DFT results

Task: estimate the r2SCAN result for HgCd$_5$S$_5$Te (P3m1) (pressure: 8 GPa).
Answer: lattice parameter a 4.091 Å, cell length c 20.04 Å, mass density 6.005 g/cm3, nearest-neighbor distance averaged over all atoms 2.486 Å, min. S–1NN distance 2.442 Å and longest S–neighbour distance in the first coordination sphere 2.494 Å

Q: What does GW (G0W0 from r²SCAN) give for ordered GaSe$_{0.625}$S$_{0.375}$ (P3m1) (pressure: 2 GPa)?
A: The theoretical E$_{gap}$ is 1.97 eV.

Task: estimate the N12 result for AgZrGe (P4/nmm).
Answer: mean atomic volume 17.9 Å3/atom

Task: estimate the r2SCAN result for PbZrMg$_2$O$_6$ (R3) (under biaxial strain of +3% in the (0001) plane).
Answer: mean atomic volume 12.2 Å3/atom

Q: What does MACE-MPA-0 (machine-learned potential) give for La2CdZnAs2O2 (P-4m2)?
A: The incompressibility is 74 GPa.

Task: estimate the N12-SX result for AsNS2F6 (C2/m) (at 2 GPa).
Answer: theoretical direct band gap 3.349 eV

Task: estimate the MN12-SX result for Al$_9$Cu$_2$ (P2$_1$/c).
Answer: theoretical E$_{gap}$ 0.00 eV

Q: What does PBEsol give for Ti6Ge2Ta (P-62m) (remark: without LO-TO splitting)?
A: The ω$_{max}$(Γ) is 288 cm⁻¹.

As measured, YNbO4 (C2/c) has an optical gap of 4.4 eV (at an unstated temperature, from Tauc plots of transmittance, on a single crystal).
Task: estimate the HSE06 result for YNbO4 (I41/amd).
Answer: theoretical direct band gap 5.684 eV and hole effective mass m$_h$* harmonically averaged over directions 1.490 m0

Q: What does optPBE-vdW give for RuKO$_3$ (P2$_1$/c) (+1% biaxial strain parallel to (001), zero out-of-plane strain)?
A: The largest on-site spin moment is 0.611 Bohr magnetons.

Task: estimate the MS-PBEl result for ZrNi2Ge (P63/mmc) (+2.4% biaxial strain in the (0001) plane, other dimensions held).
Answer: density of states within about 0.2 eV of the Fermi energy 0.670 states/eV per atom

Q: What does HSE06 give for Nb3CrAl2Ge2 (P3m1) (remark: not the ground state)?
A: The magnetic moment per atom is 0.53 μ_B/atom.

Q: What does vdW-DF2 give for MgIrSn2 (Cmcm)?
A: The theoretical E$_{gap}$ is 0.00 eV.

Q: What does PET-OMAD-S (machine-learned potential) give for Zn$_2$Cd$_2$STe$_3$ (R3m)?
A: The E$_{form}$ is -0.38 eV/atom.

Q: What does LAK give for Pb$_3$Sn$_2$Si$_3$ (Amm2) (remark: doubtful: the k-mesh, or the interpolation on it, may be too coarse)?
A: The density of states within about 0.2 eV of the Fermi energy is 0.108 states/eV per atom.

Q: What does PET-OMat-S (machine-learned potential) give for Cu$_2$Ag$_2$Pt$_3$ (C2/m)?
A: The E$_{form}$ is -0.02 eV/atom.

Task: estimate the mBJ result for LiLa2FeO6 (R-3) (+1.5% uniaxial strain along [0001]) (remark: not the ground state).
Answer: magnetic moment per atom 0.30 μ_B/atom

Q: What does r2SCAN give for W2MoCo3 (Pmm2) (at 1.5 GPa)?
A: The mean atomic volume is 12.9 Å3/atom.

Q: What does EV93 give for AlNiCoSi$_2$ (P2$_1$/m)?
A: The density of states within about 0.4 eV of the Fermi energy is 0.242 states/eV per atom.

Measurements on Fe3C (Pnma) find a band gap of 0 eV (a metal, no gap).
Q: What does LDA give for iron carbide (R$\bar{3}$c) (↑↑↓ spin order)?
A: The theoretical E$_{gap}$ is 0.00 eV.

Task: estimate the r2SCAN result for ZnCoBa$_2$O$_2$S$_2$ (P3m1) (+3.6% biaxial strain parallel to (0001), zero out-of-plane strain).
Answer: nearest-neighbor distance averaged over all atoms 2.210 Å, min. O–1NN distance 1.847 Å and longest O–neighbour distance in the first coordination sphere 1.887 Å

Task: estimate the r²SCAN+rVV10 result for Al$_7$Cu$_6$Co (P2/m) (under biaxial strain of +1.5% in the (001) plane) (remark: doubtful: the k-mesh, or the interpolation on it, may be too coarse).
Answer: density of states within about 0.4 eV of the Fermi energy 0.249 states/eV per atom

Task: estimate the r2SCAN result for NbW$_5$Ta (Fmm2).
Answer: density of states within about 0.2 eV of the Fermi energy 0.395 states/eV per atom

Q: What does PBEsol give for Sc$_4$SrCaO$_8$ (P$\bar{3}$1m)?
A: The mean atomic volume is 16.1 Å3/atom.